DFT results

WC gives Na2AlF5 [P4/mmm] (remark: doubtful) a hole mass (harmonic mean over directions) of 3.390 m_e.
Experimentally, TaNi2 (I4/mmm) has a = 3.154, c = 7.905 Å (diffraction). r²SCAN predicts that C11b TaNi2 has a density of 12.80 g/cm³, a mean distance to the nearest neighbour of 2.577 Å, a lattice constant a of 3.145 Å, a lattice constant c of 7.825 Å and a mean distance from the Ta site to its 10 nearest neighbours of 2.584 Å.